DFT results

With PBEsol+D3(BJ), we obtain for B1 magnesium telluride an energy relative to the R3m structure of -123.7 meV/atom. Calculations on Hf3Si2 (space group P4/mbm, no. 127) (+0.5% (001) biaxial strain) with PBEsol yield a volume of 17.6 Å³/atom. Calculations on ScZr3 (space group Pmm2) (on the lattice of YZr3) with rMS-RPBEl (remark: doubtful: the average over energy may be far from the value at the Fermi level itself, and can even change the other way) yield a density of states within about 0.2 eV of the Fermi level of 0.967 states/eV per atom and a mean Fermi velocity of 2.445 10⁵ m/s. With PBEsol, we obtain for La3TaO7 (space group C2221, no. 20) a lowest optical phonon at the zone centre (negative if imaginary) of 23.51 cm⁻¹. Calculations on ordered HfSiTe0.5Se0.5 (space group P4mm, no. 99) with sX-LDA yield a computed band gap of 0.00 eV. Calculations on KLiHgTe2 (space group I-4m2, no. 119) with PBEsol yield a mean electron mass of 0.09 m_e. With PBEsol, we obtain for ordered Mg0.25Cd0.75S0.5Se0.5 (space group R3m, no. 160) (+2% (0001) biaxial strain) an energy relative to the unstrained cell of 6.330 meV/atom and a mean in-plane stress, positive in tension of 2.423 GPa. Calculations on BiSbO4 (space group I41/a) with N12 yield a mean electron mass of 0.78 m_e. With PBEsol, we obtain for TaNbSn (space group I4mm, no. 107) a resistivity times mean free path, ρλ (mean over directions) of 15.86 10⁻¹⁶ Ω m², a resistivity times mean free path, ρλ (in the basal plane) of 17.71 10⁻¹⁶ Ω m², a resistivity times mean free path, ρλ (along c) of 13.11 10⁻¹⁶ Ω m², a Poisson's ratio (Hill average) of 0.281, a longitudinal speed of sound in a polycrystal of 4.992 km/s and a transverse speed of sound in a polycrystal of 2.756 km/s. Calculations on Ni2AuSn2 (space group P3m1, no. 156) with HSE06 yield a bulk modulus of 132 GPa. Calculations on Zn2SnSe4 (space group I-4, no. 82) (P = 3 GPa) with r²SCAN yield a static permittivity of 10.4. With r²SCAN, we obtain for MoSbF6 (space group R-3) a density of 4.363 g/cm³ and a mean distance to the nearest neighbour of 2.076 Å. Calculations on Ta2Si3C5 (space group P3m1) (-1.5% uniaxial strain along [0001]) with PBEsol yield a lowest optical phonon at the zone centre (negative if imaginary) of 58.69 cm⁻¹. Calculations on Ti4C2GeCd (space group P-6m2, no. 187) with PBEsol yield an elastic constant C33 of 265.2 GPa, an elastic constant C44 of 75.51 GPa, a Poisson's ratio (Hill average) of 0.238, a longitudinal speed of sound in a polycrystal of 6.656 km/s, a transverse speed of sound in a polycrystal of 3.901 km/s and an elastic Debye temperature of 537.2 K. Calculations on CuSnBi (space group F-43m, no. 216) with PET-OMat-S (machine-learned potential) yield a volume of 25.1 Å³/atom. With HSE06, we obtain for ordered Zr0.5Hf0.5Ru (space group P4/mmm, no. 123) a volume of 17.0 Å³/atom. Calculations on YAgSeS (space group P3m1) with r²SCAN yield a lowest optical phonon at the zone centre (negative if imaginary) of 12.06 cm⁻¹. With PBEsol, we obtain for KLiSe (space group P4/nmm, no. 129) an elastic constant C33 of 39.69 GPa, an elastic constant C44 of 13.77 GPa, a Poisson's ratio (Hill average) of 0.243, a longitudinal speed of sound in a polycrystal of 4.058 km/s, a transverse speed of sound in a polycrystal of 2.363 km/s and an elastic Debye temperature of 271.4 K. Calculations on In3PAsSb (space group P3m1, no. 156) with r²SCAN (remark: without LO-TO splitting) yield a top optical phonon of 302 cm-1. With AM05, we obtain for CsLiSO4 (space group F-43m) (on the lattice of CsLiSeO4) a static permittivity of 12.2. With PBEsol, we obtain for Ti5Cr (space group Cmmm, no. 65) a lowest optical phonon at the zone centre (negative if imaginary) of -62.02 cm⁻¹. Calculations on VBiTe (space group Pmn21, no. 31) with r²SCAN (remark: not the ground state) yield a lowest optical phonon at the zone centre (negative if imaginary) of 48.46 cm⁻¹. With HSE06, we obtain for SrMgZnGa2 (space group I-4m2, no. 119) (P = 4 GPa) a density of states within about 0.2 eV of the Fermi level of 0.367 states/eV per atom. Calculations on lanthanum tantalate (LaTaO4) (space group I41/a, no. 88) (+3.6% biaxial strain in (001), no Poisson relaxation) with vdW-DF-cx yield a computed band gap of 4.45 eV. Calculations on ferroselite (iron diselenide) (P = 4 GPa) with PET-OMAD-S (machine-learned potential) yield a volume of 15.4 Å³/atom. As measured, FeSe2 (Pnnm) at ambient pressure has a volume of 16.51 Å³/atom (148 K, diffraction). Calculations on gray tin (tin) (+2.4% biaxial strain in (001), no Poisson relaxation) with r²SCAN yield a mean distance to the nearest neighbour of 2.890 Å, a shortest distance from Sn to its first shell of neighbours of 2.890 Å and a longest distance from Sn to its first shell of neighbours of 2.890 Å. With r²SCAN, we obtain for Ag2ZnSiS2Se2 (space group Fmm2, no. 42) (using the Ag2ZnGeS2Se2 cell parameters) a mean distance to the nearest neighbour of 2.329 Å and a mean distance from the Si site to its 4 nearest neighbours of 2.232 Å. Calculations on C15 TiCo2 (+3% (110) biaxial strain) with HSE06 yield a density of states within about 0.2 eV of the Fermi level of 0.829 states/eV per atom, an energy relative to the unstrained cell of 16.36 meV/atom and a mean in-plane stress, positive in tension of 8.817 GPa. Calculations on anatase titanium dioxide with DD-RSH-CAM yield a computed smallest direct gap of 4.869 eV. Experimentally, it has a smallest direct gap of 3.5 eV (anatase). With PET-OMat-S+D3(BJ) (machine-learned potential), we obtain for Be4SeO7 (space group F-43m, no. 216) a bulk modulus of 191 GPa. With PBEsol, we obtain for Hf4PtPd (space group P4/mmm, no. 123) ([001] axis strained uniaxially by +2.4%) (remark: without LO-TO splitting) a top optical phonon of 171 cm-1. Calculations on LaY2InN (space group P4/mmm, no. 123) with LDA yield a density of states within about 0.4 eV of the Fermi level of 0.436 states/eV per atom.